DFT results

According to vdW-DF3-opt2, InGe2SCl [P3m1] has a calculated VBM–CBM gap of 0.31 eV.
According to HSE06, orthorhombic Cu2BaSe2 has a calculated VBM–CBM gap of 1.69 eV. Experimentally, Cu2BaSe2 (Pnma) has a band gap of 1.63 eV (diffuse reflectance).
According to r2SCAN, Ra2IBrF2 [No. 11] has a calculated VBM–CBM gap of 4.97 eV.
According to r2SCAN, Zn5K2Sb4 [No. 121] has a calculated VBM–CBM gap of 0.00 eV.
At the HSE06 level, NaN3 [No. 166] shows a calculated VBM–CBM gap of 5.30 eV.
At the HSE06 level, CaLiSb [No. 189] shows a calculated VBM–CBM gap of 1.52 eV.
At the HSE06 level, ScKS2 [No. 166] shows a calculated VBM–CBM gap of 2.79 eV.
According to HSE06, InPd2Sb [No. 225] has a calculated VBM–CBM gap of 0.00 eV.
According to HSE06, CeLi2P2 [No. 164] has a calculated VBM–CBM gap of 1.49 eV.
According to HSE06, Ge3Te2Se [No. 156] has a calculated VBM–CBM gap of 0.68 eV.
According to HSE06, YTlTe2 [No. 166] has a calculated VBM–CBM gap of 1.01 eV.
At the HSE06 level, HfPdTe2 [No. 156] shows a calculated VBM–CBM gap of 0.70 eV.
At the HSE06 level, KBiOF2 [P4/nmm] shows a calculated VBM–CBM gap of 5.04 eV.
According to HSE06, beta-GaSe has a calculated VBM–CBM gap of 2.22 eV. Experimentally, GaSe (P63/mmc) has a band gap of 2.0 eV.
According to DD-r2SCANH with spin-orbit coupling, Zn3TeO6 [R3] has a calculated VBM–CBM gap of 4.31 eV.
According to G0W0 with spin-orbit coupling, Ba2NH [No. 166] has a calculated VBM–CBM gap of 2.04 eV.